r2SCAN+rVV10 predicts that Nb<sub>5</sub>Sn<sub>6</sub>Se<sub>16</sub> [C2, no. 5] has a calculated electronic band gap of 0.0 eV. r²SCAN predicts that MoLa<sub>6</sub>O<sub>12</sub> [R-3, no. 148] has a separation between the STH level and the top of the valence band of 1.91 eV and a STH binding energy of 0.69 eV. r²SCAN gives In<sub>3</sub>Bi<sub>2</sub>TlS<sub>9</sub> [P2<sub>1</sub>/m, no. 11] a theoretical density of 5.65 g/cc, a formation energy with respect to competing phases of 35 meV per atom and a cohesive energy of the solid of 3.25 eV/atom. r2SCAN+rVV10 gives MoSb<sub>2</sub>O<sub>14</sub>S<sub>2</sub> [R-3, no. 148] a bulk modulus K of 49 GPa. PBEsol ΔSCF, scaled to measurement gives Gd3AlO6 [Cmc21] a Ce³⁺ 4f→5d_1 excitation energy of 3.08 eV and an emission energy E<sub>em</sub> of the 5d → 4f transition of Ce³⁺ of 2.57 eV. r²SCAN predicts that the (100) surface of Ca3InO [Pm-3m] has a surface formation energy of 0.8 J m⁻². r²SCAN predicts that barium ruthenate (BaRuO<sub>3</sub>) [P6<sub>3</sub>/mmc, no. 194] has an average volume per atom of 14 A^3/atom. Experimentally, BaRuO3 (R-3m) has a volume of 13.78 Å³/atom (diffraction). r²SCAN predicts that IrHo<sub>3</sub> [Pnma, no. 62] (elements: metals) has a lowest antisite pair formation energy of 4.25 eV. r²SCAN gives Hf<sub>6</sub>O<sub>11</sub>S [P2<sub>1</sub>/c, no. 14] a theoretical density of 9.91 g/cc, a formation energy with respect to competing phases of 27 meV per atom and a cohesive energy of the solid of 7.63 eV/atom. GGA-PBEsol gives Hf<sub>2</sub>ScCaON<sub>3</sub> [P4/nmm, no. 129] a modulus of elasticity in shear of 149 GPa and a tensile modulus of 359 GPa. r²SCAN predicts that the (20-21) surface of Ta4PtZn2 [P6222] has an electron work function of 4.3 eV. r²SCAN predicts that t-barium tetrafluorostannate has a calculated electronic band gap of 4.0 eV. r²SCAN gives the (110) facet of wurtzite-derived beryllium silicon nitride a surface formation energy of 2.4 J m⁻². r2SCAN+rVV10 gives the (100) facet of PtIrRe [Pnma, no. 62] a surface formation energy of 2.3 J m⁻². r2SCAN+rVV10 gives InZn<sub>3</sub>LiS<sub>5</sub> [I-4, no. 82] a ΔH<sub>f</sub> of -1.0 eV/atom. r²SCAN predicts that Al<sub>2</sub>MnGeN<sub>4</sub> [Pmn2<sub>1</sub>, no. 31] has a modulus of elasticity in shear of 102 GPa and a tensile modulus of 260 GPa. HSE gives Ti<sub>7</sub>Ge<sub>16</sub>WO<sub>48</sub> [P1, no. 1] a calculated electronic band gap of 1.6 eV. r²SCAN gives AlGaNa<sub>2</sub>O<sub>4</sub> [P2/m, no. 10] an average volume per atom of 10 A^3/atom. r²SCAN gives AlLiSi<sub>2</sub>N<sub>4</sub> [Pc, no. 7] an average volume per atom of 10 A^3/atom. r²SCAN predicts that NaMg<sub>6</sub>AlGe<sub>3</sub>O<sub>14</sub>HF [P-1, no. 2] has a weighted surface energy γ̄ (Wulff shape) of 0.61 J m⁻², a fractional area of the dominant set of symmetry-equivalent faces on the Wulff polyhedron of 71 %, a flatness of the Wulff polyhedron of 4.62, an elongation of the crystal's equilibrium form of 1.08, a Wadell sphericity of the Wulff polyhedron of 0.61 and a formation energy ΔE<sub>f</sub> for a 5 nm crystallite of -2.478 eV/atom. r²SCAN predicts that Co<sub>2</sub>MnTa [Fm-3m, no. 225] has an average volume per atom of 13 A^3/atom. r²SCAN predicts that HgPd<sub>3</sub> [P6<sub>3</sub>/mmc, no. 194] has a modulus of elasticity in shear of 27 GPa and a tensile modulus of 77 GPa. HSE predicts that ferric oxide (Fe<sub>2</sub>O<sub>3</sub>) [Pnnm, no. 58] has a magnetic moment per atom of 0.0 μB per atom. Measurements on Fe2O3 (γ (maghemite), cubic) find a saturation moment per atom of 0.48 μB. HSE gives Nb2O5 [C2] a calculated electronic band gap of 3.2 eV. When Nb2O5 (phase not stated) is measured, the band gap is 3.4 eV (n-type). r²SCAN predicts that Al<sub>2</sub>Cu<sub>3</sub>Sr [Cmmm, no. 65] has a theoretical density of 5.37 g/cc, a formation energy with respect to competing phases of 75 meV per atom, a cohesive energy of the solid of 3.67 eV/atom and an electronic density of states at the Fermi level N(E<sub>F</sub>) of 0.44 per eV per atom. r²SCAN predicts that ZrSc<sub>2</sub>C [R-3m, no. 166] has a modulus of elasticity in shear of 31 GPa and a tensile modulus of 82 GPa. r²SCAN gives PtRhAs<sub>4</sub> [P2<sub>1</sub>/c, no. 14] a bulk modulus K of 148 GPa. r²SCAN predicts that Cs2Ir5O10 [C2/m] has a ΔH<sub>f</sub> of -1.0 eV/atom. PBE0 gives LiBa<sub>7</sub>Ca<sub>8</sub>O<sub>32</sub> [P1, no. 1] an average volume per atom of 15 A^3/atom. the study of a defect in DD-RSH-CAM (with r2SCAN's lattice and size correction) predicts that N at the O position (N<sub>O</sub>) in magnesium gallate (MgGa<sub>2</sub>O<sub>4</sub>) [P4<sub>1</sub>22, no. 91] has an E<sub>C</sub> − E<sub>D</sub> (DD-RSH-CAM) of 3.86 eV, a defect acceptor ionization energy E<sub>A</sub> − E<sub>V</sub> from DD-RSH-CAM of 3.80 eV and a DD-RSH-CAM energy separation between the deepest defect level and the nearer of the VBM and CBM of 2.59 eV. r²SCAN predicts that Zr6Pb4C3 [R-3m] has a magnetic moment per atom of 0.0 μB per atom. r²SCAN predicts that the (12-32) surface of Lu2OsAl3 [R-3m] has an electron work function of 3.8 eV.